First-principles data

Compound, Space group, Case, Method, Remark, E_f [eV atom⁻¹], observed
MgHgNF, P3m1, -, DFT (PBE), -, -0.9, -
GaZnCuSb2, Pmmm, -, r2SCAN meta-GGA, doubtful: it includes the strain energy of another functional's geometry, 0.2, -
Li5AgCl6, C2/m, -, DFT-LDA, -, -1.8, -
B3AlP2As2, R3m, -, PET-OMat-S (machine-learned potential), -, -0.1, -
YTaO4, C2/m, -, DFT (PBE), -, -3.2, "YTaO4 (M' monoclinic, P2/c): formation enthalpy -2067 kJ/mol (powder, 298 K, oxide melt solution calorimetry with literature oxide enthalpies)"
InTlN2, Cm, -, DFT-LDA, -, 0.2, -
zirconium diselenide, -, two-dimensional crystal, DFT (PBEsol), -, -1.3, -
LaTaSe4, Cmc21, -, PET-OMat-S (machine-learned potential), -, -1.1, -
barium calcium tungstate, I4/m, -, r2SCAN meta-GGA, doubtful: it includes the strain energy of another functional's geometry, -3.1, -
ZrNiTl2Te4, I-42m, -, revPBE, doubtful: it includes the strain energy of another functional's geometry, -0.3, -
YTaBr7Cl, P1, -, optB88-vdW, -, -1.8, -
MnLiK2F6, Fm-3m, -, LAK, doubtful: it includes the strain energy of another functional's geometry, -3.2, -